VP (P6_3/mmc) (on the lattice of TiP) was studied in r2SCAN, where its mean NN distance equals 2.466 Å and its ⟨d⟩ from the V site to its 6 NNs equals 2.493 Å. Mg3NF3 (Pm-3m) (+1.2% biaxial strain in the (111) plane) was studied in PBE, where its lowest zone-center optical phonon frequency (negative if imaginary) equals 171.4 1/cm. rocksalt NaBr (Fm-3m) was studied in GW (G0W0 from LDA), where its calculated min. direct gap equals 6.573 eV. In experiments on it, the optical gap is 6.7 eV (lowest absorption peak). Within PBEsol, WTa2N3 (P-6) is found to have a bulk modulus of 335 GPa. Within LDA, Sn2BaSb2 (P-3m1) is found to have a ΔHf of -0.4 eV/atom. Within BLYP, Au (Fm-3m) (-1.5% biaxial strain in the (110) plane) is found to have a DOS within ~0.2 eV of EF of 0.295 states/eV per atom, a mean Fermi speed of 13.67 10⁵ m/s, a direction-averaged Drude plasma frequency of 8.626 eV, a direction-averaged resistivity scaling figure of merit (ρ0λ) of 9.123 10⁻¹⁶ Ω m² and an average in-plane stress (tensile positive) of -0.437 GPa. In the lab, unstrained Au (Fm-3m) shows a plasma energy of 8.7 eV. Within PBEsol, TaCu3Te4 (P-43m) is found to have a Poisson's ratio (Voigt–Reuss–Hill average) of 0.231, a longitudinal wave speed cL in a polycrystal of 3.058 km s⁻¹, a vt (polycrystal) of 1.809 km s⁻¹ and a Debye temperature ΘD from the average sound velocity of 203.5 K. Within GW (G0W0 from PBEsol), lithium niobite (NbLiO2) is found to have a calculated band gap of 2.5 eV.